Calculated properties

Hf4TeSe3 in C2, No. 5 | r2SCAN | lattice constant a: 5.102 Å | lattice constant b: 12.51 Å | lattice constant c: 5.101 Å | density: 11.01 g/cm³ | mean distance to the nearest neighbour: 2.725 Å
In2Se in Fmm2, at 4.5 GPa | PBEsol | lattice constant a: 4.632 Å | lattice constant b: 10.95 Å | lattice constant c: 5.371 Å | density: 7.527 g/cm³ | mean distance to the nearest neighbour: 2.875 Å | shortest distance from In to its first shell of neighbours: 2.875 Å; vs experimental value: In2Se (phase not stated) at ambient pressure: density 6.17 g/cm³
La3B2C2N2 in C2/m, No. 12, +1% (100) biaxial strain | r2SCAN | lattice constant a: 13.02 Å | lattice constant b: 3.844 Å | lattice constant c: 6.746 Å | density: 5.607 g/cm³ | mean distance to the nearest neighbour: 1.802 Å | shortest distance from La to its first shell of neighbours: 2.575 Å
famatinite-type Cu3AsSe4, +1.5% (110) biaxial strain | r2SCAN | lattice constant a: 5.573 Å | lattice constant c: 11.22 Å | density: 5.543 g/cm³ | mean distance to the nearest neighbour: 2.404 Å | shortest distance from Se to its first shell of neighbours: 2.392 Å | longest distance from Se to its first shell of neighbours: 2.481 Å; vs experimental value: unstrained Cu3AsSe4 (I-42m): density 5.61 g/cm³; unstrained Cu3AsSe4 (tetragonal, sphalerite-like, I-42m): a = 5.57, c = 10.957 Å
CuAg5As2S8 in C2, No. 5, P = 1 GPa | HSE06 | lattice constant a: 8.061 Å | lattice constant b: 10.69 Å | lattice constant c: 8.074 Å | density: 4.817 g/cm³ | mean distance to the nearest neighbour: 2.301 Å | shortest distance from As to its first shell of neighbours: 2.166 Å
In3Ga2Sb5 in P4/mmm, No. 123 | PBEsol | lattice constant a: 3.636 Å | lattice constant c: 18.67 Å | density: 7.351 g/cm³ | mean distance to the nearest neighbour: 3.121 Å
C2H8FN4O4P in Cc, No. 9, P = 3 GPa | r2SCAN+D3(BJ) | lattice constant a: 6.591 Å | lattice constant b: 6.520 Å | lattice constant c: 15.29 Å | density: 2.083 g/cm³ | mean distance to the nearest neighbour: 1.148 Å | shortest distance from H to its first shell of neighbours: 1.007 Å; vs experimental value: C2H8FN4O4P (Cc): a = 6.657, b = 6.995, c = 16.288 Å (single crystal, 119.8 K, single-crystal X-ray diffraction, on the paper's own axes)
WC-type TaN | r2SCAN | lattice constant a: 2.936 Å | lattice constant c: 2.885 Å | density: 15.03 g/cm³ | mean distance to the nearest neighbour: 2.226 Å | shortest distance from Ta to its first shell of neighbours: 2.226 Å | longest distance from Ta to its first shell of neighbours: 2.226 Å; vs experimental value: a = 2.936, c = 2.885 Å (B_h); TaN (ε, hexagonal, P-62m): density 13800 kg/m³, or 13.8 g/cm³
Nb2Sn2S7Se in P3m1, at 1 GPa | rVV10 | lattice constant a: 3.583 Å | lattice constant c: 23.28 Å | density: 4.660 g/cm³ | mean distance to the nearest neighbour: 2.565 Å | mean distance from the Nb site to its 6 nearest neighbours: 2.563 Å
C6H2Ga2Cl2O4 in P-1, No. 2 | HSE06+D3 | lattice constant a: 4.819 Å | lattice constant b: 6.120 Å | lattice constant c: 7.644 Å | density: 2.705 g/cm³ | mean distance to the nearest neighbour: 1.437 Å | shortest distance from Cl to its first shell of neighbours: 2.123 Å
YLuN2 in P-3m1, No. 164, P = 16 GPa | r2SCAN | lattice constant a: 3.323 Å | lattice constant c: 16.30 Å | density: 9.329 g/cm³ | mean distance to the nearest neighbour: 2.347 Å | shortest distance from Lu to its first shell of neighbours: 2.331 Å | longest distance from Lu to its first shell of neighbours: 2.333 Å
Zr3Fe8Zn in R3m, No. 160, NM calculation | PBEsol | lattice constant a: 4.763 Å | lattice constant c: 23.38 Å | density: 8.521 g/cm³ | mean distance to the nearest neighbour: 2.488 Å
TiNbNi2Zn2 in P-3m1, No. 164 | r2SCAN | lattice constant a: 4.256 Å | lattice constant c: 5.134 Å | density: 8.020 g/cm³ | mean distance to the nearest neighbour: 2.494 Å
Au9In3Bi2Sb in R3, No. 146, P = 2 GPa | r2SCAN | lattice constant a: 8.008 Å | lattice constant c: 18.14 Å | density: 13.14 g/cm³ | mean distance to the nearest neighbour: 2.755 Å | shortest distance from In to its first shell of neighbours: 2.739 Å | longest distance from In to its first shell of neighbours: 3.535 Å
SnGe4Se3Te2 in I4mm, No. 107, -2% (110) biaxial strain | r2SCAN | lattice constant a: 4.109 Å | lattice constant c: 29.50 Å | density: 6.011 g/cm³ | mean distance to the nearest neighbour: 2.666 Å | shortest distance from Ge to its first shell of neighbours: 2.536 Å | longest distance from Ge to its first shell of neighbours: 3.257 Å
CaCdNb4O12 in C2/m, No. 12, -1% [010] uniaxial strain | HSE06 | lattice constant a: 11.14 Å | lattice constant b: 9.014 Å | lattice constant c: 5.276 Å | density: 5.083 g/cm³ | mean distance to the nearest neighbour: 2.010 Å | shortest distance from Nb to its first shell of neighbours: 1.957 Å